Calculated properties

Formula  Space group  Functional  Remark  ΔHf [eV atom⁻¹]  measured
YMgRh2Ge2  P-3m1  PET-OMat-S (machine-learned potential)  -  -0.78  -
Cs₂Te₅  No. 12  vdW-DF3-opt1  doubtful: it includes the strain energy of another functional's geometry  -0.58  -
Sr₂CuInO₃S  No. 129  hybrid DFT (HSE06)  -  -1.91  -
Mg₃Hg₃Se₅Te  No. 156  DFT (PBEsol)  -  -0.67  -
eitelite Na₂MgC₂O₆  -  optB88-vdW  -  -2.10  -
SrPtP  No. 187  LAK  -  -1.23  -
TaPbP  No. 129  r²SCAN+SOC  -  0.35  -
CaC₄O₄ (calcium squarate)  No. 141  SevenNet-0+D3(BJ) (machine-learned potential)  -  -1.23  -
D022 VNi3  I4/mmm  optPBE-vdW  -  -0.25  -
ZnZr₃N  No. 47  DFT (r2SCAN)  -  -0.86  -
Cd₅OSe₄  No. 119  DFT (PBEsol)  -  -0.61  -
NbNi3Si4  R3  optB88-vdW  doubtful: it includes the strain energy of another functional's geometry  -0.24  -
CdSnS₃  No. 148  HSE06+D3(BJ)  -  -0.67  -
Ti₃Cd₂  No. 166  DFT (PBEsol)  -  0.09  -
Ga₂Al₄InP₇  No. 8  PET-OMat-S (machine-learned potential)  -  -0.51  -
TiGeO4  I-4m2  MACE-MPA-0 (machine-learned potential)  -  -2.46  -
Ba₂P₂O₇ (barium pyrophosphate)  No. 12  hybrid DFT (HSE06)  doubtful: it includes the strain energy of another functional's geometry  -2.89  -
Ta₂WMo₂  No. 107  WC  doubtful: it includes the strain energy of another functional's geometry  -0.17  -
CdZn₄S₄Se  No. 160  DFT (PBEsol)  -  -0.73  -
ordered CaSe₀.₈Te₀.₂  No. 87  r²SCAN+D3(BJ)-ATM  -  -2.26  -
TiZrSSe₃  No. 156  HSE06+D3(BJ)  -  -1.29  -
MnHfBr₆  No. 148  WC  doubtful: it includes the strain energy of another functional's geometry  -1.35  -
InLa₂  No. 63  DFT (PBEsol)  -  -0.34  -
Cs₂Na₂Cd₂Te₃Se  No. 5  DFT (r2SCAN)  -  -1.05  -
PtAu₃  No. 12  r²SCAN+SOC  -  0.02  -
CuAu2Zn3  P4/mmm  DFT (r2SCAN)  -  -0.18  -
InGa₂BSb₃P  No. 8  DFT-LDA  -  0.09  -
Ti2NAs  P63/mmc  PET-OMat-S (machine-learned potential)  -  -1.31  -
Ti2Cu3  C2/m  DFT (PBEsol)  -  -0.05  Ti2Cu3 (P4/nmm): formation enthalpy = -46.8 kJ/mol (calorimetry)
Ta₂NbC₂  No. 15  r²SCAN+SOC  -  -0.69  -
Li3Nb3Fe2OsSn3  Imm2  mBEEF  -  -0.29  -
TlNiF₆  No. 148  AM05  doubtful: it includes the strain energy of another functional's geometry  -1.62  -